Calculated properties

## Cs2CuMnCl6 (I4/mmm), (100) surface, 10.8 Å film
r²SCAN results
largest local spin magnetic moment μ_spin: 4.272 μB

## V3MoSe8 (Pm, No. 6)
HSEsol results
largest local spin magnetic moment μ_spin: 1.234 μB

## PuSF (P4/nmm)
PBEsol+U results
remark: doubtful: the result may have an error that comes from the set-up or the analysis
largest local spin magnetic moment μ_spin: 4.625 μB

## PrTeCl (P4/nmm)
PBEsol+SOC results
largest local spin magnetic moment μ_spin: 1.932 μB
largest absolute orbital contribution to an atom's magnetic moment: 1.775 μB

## CrLiRb2Br6 (P-3m1, No. 164), (10-10) surface plane, 18.9 Å thin film
LDA results
largest local spin magnetic moment μ_spin: 2.887 μB

## Gd2CuO4 (gadolinium copper oxide) (I4/mmm, No. 139), (100) surface plane, 7.7 Å thin film
HSE results
largest local spin magnetic moment μ_spin: 6.851 μB

## Rh4CoAl5 (P4/mmm), (101) surface, 11.6 Å film
r²SCAN results
largest local spin magnetic moment μ_spin: 0.963 μB
DOS near E_F (about ±0.2 eV): 0.402 states/eV per atom
spin polarization P close to the Fermi level: 15.90 %

## TaTiO4 (P21/c, No. 14)
HISS results
largest local spin magnetic moment μ_spin: 0.769 μB

## Cd3S2Te (P3m1, No. 156), neutral Cd_Te, cell size N_atoms = 24
LDA results
largest local spin magnetic moment μ_spin: 0.000 μB

## AgTl2CrCl6 (C2/m)
GAM results
largest local spin magnetic moment μ_spin: 3.136 μB

## VLiF4 (Cmmm, No. 65)
rMS-RPBEl results
largest local spin magnetic moment μ_spin: 1.892 μB

## CrLiS2 (C2/m, No. 12)
rMS-RPBEl results
largest local spin magnetic moment μ_spin: 2.821 μB
lab value: CrLiS2 (P-3m1): ordered moment = 2.26 μB (powder, for Cr, neutron diffraction)

## WFeO4Cl (P4/nmm, No. 129), 2D slab, 1-layer slab
PBEsol+U results
remark: not the ground state
largest local spin magnetic moment μ_spin: 4.301 μB

## delafossite AgInO2 (R-3m), Rh substituting for Ag, 1 in 7
HSE results
remark: doubtful: differences from other cells or methods may come from unequal k-meshes, smearings or other settings
largest local spin magnetic moment μ_spin: 1.493 μB

## double perovskite OsFeCa2O6
GGA-PBEsol results
remark: doubtful
largest local spin magnetic moment μ_spin: 3.557 μB

## CrGe2F6 (P-1, No. 2), 2D slab, 2L
r2SCAN+rVV10 results
largest local spin magnetic moment μ_spin: 3.326 μB

## MnMg3O4 (Cmmm, No. 65)
N12 results
largest local spin magnetic moment μ_spin: 4.331 μB

## MnHfO4 (P2/c, No. 13), (010) surface plane, 5.1 Å thin film
r²SCAN results
remark: not the ground state
largest local spin magnetic moment μ_spin: 2.480 μB

## VIn2ZnO6 (P1, No. 1)
GGA-PBEsol results
largest local spin magnetic moment μ_spin: 0.769 μB

## Cs3SO4F (P-43m), Se substituting for F, 1 in 4
CAM-B3LYP results
remark: doubtful: differences from other cells or methods may come from unequal k-meshes, smearings or other settings
largest local spin magnetic moment μ_spin: 0.538 μB

## BiMnCsCl6 (P312, No. 149)
LDA results
largest local spin magnetic moment μ_spin: 4.768 μB

## NpCl3 (P63/m), (0001) surface, 8.4 Å film
HSE results
largest local spin magnetic moment μ_spin: 3.932 μB

## RhLiRbF6 (P312, No. 149), (11-20) surface plane, 10.5 Å thin film
GGA-PBEsol results
largest local spin magnetic moment μ_spin: 0.611 μB

## CrSeBr (chromium selenide bromide) (P3m1, No. 156)
HSEsol results
largest local spin magnetic moment μ_spin: 3.216 μB

## TiLiSi2O6 clinopyroxene (C2/c, No. 15), (001) surface plane, 9.9 Å thin film
PBEsol+U results
largest local spin magnetic moment μ_spin: 0.000 μB

## MnTeMoO6, 2D slab
r2SCAN+rVV10 results
largest local spin magnetic moment μ_spin: 4.334 μB

## VLuO3 perovskite, (100) surface plane, 11.1 Å thin film
r²SCAN results
remark: doubtful: the result may have an error that comes from the set-up or the analysis
largest local spin magnetic moment μ_spin: 1.611 μB

## BiRuPb2O6 (P21/c, No. 14), (001) surface plane, 4.2 Å thin film
r2SCAN+rVV10 results
remark: not the ground state
largest local spin magnetic moment μ_spin: 0.182 μB

## wurtzite manganese monotelluride (P63mc, No. 186), (11-20) surface plane, 4.4 Å thin film
LDA results
remark: not the ground state
largest local spin magnetic moment μ_spin: 4.271 μB

## SiO2 (P6322), Be substituting for Si, 1 in 12
r2SCAN+rVV10 results
remark: doubtful: the cell's symmetry or starting geometry may have kept it from a lower structure
largest local spin magnetic moment μ_spin: 0.375 μB

## VRb2Cl3F (Immm, No. 71), (100) surface plane, 6.3 Å thin film
HISS results
remark: not the ground state
largest local spin magnetic moment μ_spin: 2.389 μB

## CuAg3F8 (R-3m, No. 166)
r²SCAN results
largest local spin magnetic moment μ_spin: 1.088 μB